{"compound": "copper(II) sulfide (CuS)", "space_group": "No. 166", "system": "NM calculation", "method": "DFT (r2SCAN)", "ΔEf [eV/atom]": -0.10, "measured": "CuS (hexagonal, P63/mmc): formation enthalpy = -53 kJ/mol"}
{"compound": "K2PdSb2 (potassium palladium antimonide)", "space_group": "No. 63", "method": "DFT (r2SCAN)", "ΔEf [eV/atom]": -0.59}
{"compound": "cadmium hydroxychloride (Cd(OH)Cl)", "space_group": "No. 164", "method": "HSE06+D3", "ΔEf [eV/atom]": -1.15, "measured": "Cd(OH)Cl (P63mc): formation enthalpy = -498 kJ/mol, or -1.29 eV/atom (powder, 298 K, observed value from the National Bureau of Standards thermochemical tables)"}
{"compound": "yttrium carbodiimide (Y2(CN2)3)", "space_group": "No. 12", "method": "hybrid DFT (HSE06)", "ΔEf [eV/atom]": -0.82}